Computed values

Calculations on AlIn3Ga2Sb6 (P1) with GGA-PBE yield an enthalpy of mixing ΔH_mix from the Cc end members In2GaSb3 and Al2GaSb3 of 3.519 meV/atom.
Calculations on InAlSO2 (P1) with GGA-PBEsol yield a directionally averaged hole effective mass (harmonic mean) of 1.422 mₑ.
Calculations on a neutral tellurium antisite on the selenium site in PbCdSeTe (R3m) (referenced to the elemental phases, 28 atoms per supercell, biaxial ε_∥ = -0.5% in (0001)) with GGA-PBE yield an energy of formation of 0.41 eV.
Calculations on Mo2SeS3 (Cm) with PBE+D3(BJ) yield a mean interlayer d-spacing of 6.118 Å.
With GGA-PBEsol, we obtain for TiGe2O6 (001) (C2) (film thickness 5.8 Å) a surface energy per unit area of 1.47 J/m^2.
Calculations on ZrSnS4 (P2/m) with PET-OMat-S+D3(BJ) (machine-learned potential) (remark: without LO-TO splitting) yield a top zone-centre optical mode of 332 cm⁻¹.
With GGA-PBE, we obtain for BC8 elemental silicon (110) (slab thickness 7.1 Å, H-passivated) a surface formation energy with respect to the bulk and H2 molecules of 0.089 J/m^2.
Calculations on AgAl (10-11) (R-3m) (film thickness 10.2 Å) with EAM (force field) yield a surface energy per unit area of 1.05 J/m^2.
With GGA-PBEsol, we obtain for the (11-20) surface of 2H-CuScO2 (P63/mmc) (4.8 Å film) a mean distance to the closest neighbouring atom of 1.880 Å, a height difference between the highest and lowest nuclei in the film of 3.071 Å and a separation of the closest pair of atoms of 1.827 Å.
With GGA-PBEsol, we obtain for cobalt-site iron (site 1 of 4) in Co2Cu (P-3m1) (12.5% Fe doping) a lattice constant a of 2.465 Å, a lattice constant c of 24.49 Å, a doped-site bond distance d_avg, averaged over the 12 nearest neighbours of 2.506 Å and a per-atom volume change ΔV/V_0 of 0.495 %.
With GGA-PBEsol, we obtain for the (0001) surface of AuAg3 (P63/mmc) (7.0 Å film) (remark: doubtful) a D(E) averaged from about 0.2 eV below to about 0.2 eV above E_F of 0.512 states/eV per atom.
With GGA-PBE, we obtain for the (100) surface of ScTaO4 (Cmmm) (6.7 Å film) a mean distance to the closest neighbouring atom of 1.903 Å, a height difference between the highest and lowest nuclei in the film of 6.526 Å and a separation of the closest pair of atoms of 1.792 Å.
Calculations on K2SeBr3Cl3 (R-3m) with HSEsol yield a theoretical energy gap of 2.64 eV.
Calculations on GaAlAsSb (R3m) with MACE-MPA-0 (machine-learned potential) yield a G_Hill of 27.97 GPa, a modulus of elasticity (Hill average) of 72.01 GPa, an elastic modulus C11 of 101.1 GPa, an elastic modulus C12 of 38.49 GPa, an elastic modulus C13 of 29.98 GPa and an elastic modulus C33 of 109.2 GPa.
Calculations on orthorhombic molybdenum digermanide (010) (film thickness 5.2 Å) with r²SCAN (remark: doubtful: it includes the strain energy of another functional's geometry) yield a surface energy per unit area of 1.81 J/m^2.
Calculations on vanadium-site bismuth in TiVO4 (P-421m) (1/4 substitution) with r²SCAN yield a lattice constant a of 4.658 Å, a lattice constant c of 6.010 Å, a doped-site bond distance d_avg, averaged over the 6 nearest neighbours of 2.246 Å and a per-atom volume change ΔV/V_0 of 7.385 %.
With GGA-PBEsol, we obtain for C54 titanium disilicide (001) (film thickness 4.3 Å) a surface energy per unit area of 2.06 J/m^2.
Calculations on Mo3WSi8 (Immm) with SevenNet-l3i5 (machine-learned potential) yield an E_f of -0.48 eV atom⁻¹.
With LDA, we obtain for nitrogen-site sulfur in HfNbCN (P3m1) (1/9 substitution) (remark: doubtful: it includes the strain energy of another functional's geometry) a substitution energy of 2.67 eV.
With r²SCAN, we obtain for a neutral Br vacancy (site 2 of 4) in HfZrBr8 (P2) (30-atom cell, from the pure elements) (remark: doubtful: it includes the strain energy of another functional's geometry) an energy of formation of 2.87 eV.
Calculations on the (010) surface of CoPdNi2 (C2/m) (7.8 Å film) with GGA-PBE yield a mean distance to the closest neighbouring atom of 2.435 Å, a height difference between the highest and lowest nuclei in the film of 6.670 Å and a separation of the closest pair of atoms of 2.380 Å.
With PBE0, we obtain for oxygen-site fluorine in Li2CuO2 (dilithium cuprate) (Immm) (10% F doping) a theoretical E_gap (HOMO-LUMO) of 1.612 eV, a total magnetization of the cell of 4 μ_B and a largest local spin magnetic moment μ_spin of 0.668 μ_B.
Calculations on the (10-10) surface of 2H-SiC (P63mc) (5.4 Å film, hydrogen-capped) with GGA-PBE yield a slab thickness between the outermost non-H nuclei of 3.532 Å and a closest contact distance among atoms other than hydrogen of 1.884 Å.
With PBE+D3(BJ), we obtain for ordered Cd0.5Zn0.5S (11-20) (R3m) (film thickness 8.0 Å) (remark: doubtful: it includes the strain energy of another functional's geometry) a surface energy per unit area of 0.52 J/m^2.
With GGA-PBEsol, we obtain for nitrogen-site carbon in TiWN2 (P-6m2) (5.56% C doping) a D(E) averaged from about 0.4 eV below to about 0.4 eV above E_F of 0.257 states/eV per atom.
Calculations on a 2D slab of PbCdBr4 (P2/m) (1L nanosheet) with MACE-MPA-0 (machine-learned potential) (remark: doubtful: it includes the strain energy of another functional's geometry) yield an E_f of -1.06 eV atom⁻¹.
Calculations on ordered TaAs0.5P0.5 (010) (Imm2) (film thickness 3.4 Å) with r²SCAN yield an electron affinity (EA) of 4.81 eV.
With LDA, we obtain for AuCuAl2 (P21/m) (remark: doubtful: it includes the strain energy of another functional's geometry) an E_f of -0.28 eV atom⁻¹.
Measurements on undoped PbS0.5Se0.5 (alloy, Fm-3m) find a band gap of 0.33 eV (300 K). With GGA-PBEsol, we obtain for N substituting for Se in Pb2SSe (Pmmn) (1 in 8) a theoretical largest spacing between adjacent energy levels near the Fermi level of 0.294 eV and a theoretical E_gap (HOMO-LUMO) of 0.000 eV.
Calculations on the (100) surface of MnAs (manganese monoarsenide) (Pnma) (film thickness 8.1 Å) with GGA-PBEsol yield a mean distance to the closest neighbouring atom of 2.410 Å, a height difference between the highest and lowest nuclei in the film of 8.063 Å and a separation of the closest pair of atoms of 2.370 Å.
When Hf2Au (I4/mmm) is measured, a = 3.231, c = 11.606 Å (C11b). Calculations on Hf2Au (I4/mmm) with GGA-PBE yield a lattice constant a of 3.246 Å, a lattice constant c of 11.70 Å, a ρ of 14.93 g/cm^3, a mean distance to the closest neighbouring atom of 2.979 Å and a separation of the closest pair of atoms of 2.979 Å.
With GGA-PBEsol, we obtain for the (001) surface of stolzite (lead(II) tungstate) (film thickness 12.3 Å) an electron affinity (EA) of 4.19 eV.